First-principles data

| Formula | Symmetry | System | Theory | Remark | Magnetic moment per atom [μ_B/atom] | experimental value |
|---|---|---|---|---|---|---|
| L10 NiFe | - | at a pressure of 6 GPa | DFT-PBEsol | - | 1.55 | Fe0.5Ni0.5 (alloy, Fm-3m) at ambient pressure: saturation moment per atom 1.65 μB (magnetisation) |
| vanadium iron nitride VFe$_{3}$N | #221 | - | DFT-PBE | doubtful | 0.51 | - |
| Fe2Ru3Ni3 | Pmmm | +1.2% uniaxial strain along [010] | DFT-PBE | - | 0.78 | - |
| antiperovskite Co$_{3}$ZnN | - | magnetic moments reversed on every other (111) plane | DFT-PBE | - | 0.00 | - |
| intermetallic Fe$_{2}$CoNi | #123 | - | DFT (r2SCAN) | - | 2.16 | - |
| ordered Ta$_{0.25}$Nb$_{0.75}$Co$_{2}$ | #160 | +1.6% strain along the [0001] axis, no transverse cell relaxation | DFT-PBE | doubtful | 0.16 | - |
| Ni$_{3}$SeO$_{6}$ | #146 | +1% equibiaxial strain in (10-10) | PBE+U | not the ground state | 0.60 | - |
| dwornikite (H$_{2}$NiSO$_{5}$) | - | uniaxially strained by +1% along [001] | DFT-PBE | - | 0.22 | - |
| Ni-diopside (CaNiSi$_{2}$O$_{6}$) | - | +2% strain along the [001] axis, no transverse cell relaxation | PBE+U | - | 0.20 | - |
| Pd3Fe | Pm-3m | on the lattice of Ni3Fe | DFT-PBEsol | - | 0.93 | unstrained Pd3Fe (Cu3Au type, Pm-3m): saturation moment per atom 1.09 μB (0 K, ordered state) |
| lanthanum bismuth iron oxide LaBiFe$_{2}$O$_{6}$ | #146 | (11-20) in-plane biaxial strain of -4.5%, no out-of-plane cell relaxation | DFT-PBE | - | 0.00 | - |
| TiFePt2Ni4 | Pmmm | - | DFT-PBEsol | - | 0.63 | - |
| hexavanadium tridecaoxide | #12 | - | DFT (LDA) | - | 0.20 | - |
| chromium titanium hafnium nitride CrTiHfN$_{3}$ | #44 | (001) in-plane biaxial strain of +2%, no out-of-plane cell relaxation | DFT-PBEsol | - | 0.35 | - |
| manganese iron oxide MnFeO$_{3}$ | #161 | at a pressure of 12 GPa | PBE+U | - | 1.72 | - |
| hafnium vanadium nitride HfVN$_{2}$ | #123 | uniaxially strained by -3.6% along [100] | DFT-PBE | not the ground state | 0.35 | - |
| titanium iron silicide TiFe$_{6}$Si$_{6}$ | #191 | - | DFT (r2SCAN) | - | 0.97 | - |
| barium vanadium manganese oxide BaV$_{3}$Mn$_{4}$O$_{12}$ | #1 | - | DFT (r2SCAN) | - | 1.05 | - |
| intermetallic RhCoPt$_{2}$ | #12 | +2% strain along the [001] axis, no transverse cell relaxation | DFT-PBE | - | 0.82 | - |
| vanadium(IV) oxide | #88 | using the NbO$_{2}$ cell parameters | HSEsol | - | 0.33 | - |
| CoNiCu | I4mm | - | DFT-PBEsol | - | 0.75 | - |
| Ca3Mn2TiO8 | P1 | - | DFT (r2SCAN) | - | 0.29 | - |
| calcium copper iron fluoride CaCuFeF$_{6}$ | #163 | - | DFT (r2SCAN) | - | 0.00 | - |
| intermetallic Mn$_{2}$CuNiIn$_{8}$ | #89 | - | DFT-PBEsol | - | 0.01 | - |
| VMoSe3S | P3m1 | - | r²SCAN+rVV10 | - | 0.16 | - |
| potassium iron selenide KFeSe$_{2}$ | #15 | +1.5% equibiaxial strain in (001) | DFT-PBEsol | - | 0.00 | - |
| MnCo2Pt | Pmm2 | - | DFT-PBEsol | - | 1.64 | - |
| rubidium copper aluminum nitride RbCuAlN$_{2}$ | #115 | - | DFT-PBEsol | - | 0.07 | - |
| manganese nickel oxide MnNi$_{3}$O$_{4}$ | #10 | +2% equibiaxial strain in (001) | DFT-PBEsol | - | 0.00 | - |
| intermetallic CoNiAl$_{2}$ | #6 | (001) in-plane biaxial strain of +1.6%, no out-of-plane cell relaxation | DFT-PBEsol | - | 0.08 | - |
| cadmium manganese telluride CdMnTe$_{2}$ | #123 | using the CdZnTe$_{2}$ cell parameters | DFT-PBE | - | 1.21 | - |
| titanium chromium nitride TiCrN$_{2}$ | #166 | - | DFT-PBEsol | - | 0.51 | - |